First-principles data

compound & symmetry & system & functional & mean atomic volume [Å^3/atom] & observed \\
\hline
Sb1 Sr1 Ti1 & I4/mmm, No. 139 & under biaxial strain of +0.5% in the (110) plane & DFT-HSE06 & 27.9 & - \\
Ga2 In1 Se2 & R3m, No. 160 & - & DFT (LDA) & 21.6 & - \\
Mo1 P1 & P-6m2, No. 187 & - & N12 & 13.9 & volume = 14.35 Å³/atom (diffraction) \\
RbScPH & P63mc & - & mBEEF & 26.9 & - \\
Al1 C4 Hf2 Ti1 & Pmmm, No. 47 & - & DFT-r2SCAN & 11.4 & - \\
As1 Bi3 Nb3 Ta1 & Pmm2, No. 25 & -2.4% uniaxial deformation along [010] & optPBE-vdW & 22.1 & - \\
Ba1 Ga3 Sn1 & I4mm, No. 107 & - & DFT-PBEsol & 24.2 & - \\
Re1 S3 Te1 W1 & P3m1, No. 156 & - & r²SCAN+D3(BJ) & 19.2 & - \\
Ta5NbRh2 & P-4m2 & - & PET-OMAD-S (machine-learned potential) & 16.7 & - \\
Au1 Pd1 Sn4 & P4/mmm, No. 123 & - & DFT-PBEsol & 23.6 & - \\
Nb2 Ta1 V2 & Cm, No. 8 & - & BEEF-vdW & 16.4 & - \\
Mg2BeN2 & I4/mmm & - & DFT-r2SCAN & 10.6 & - \\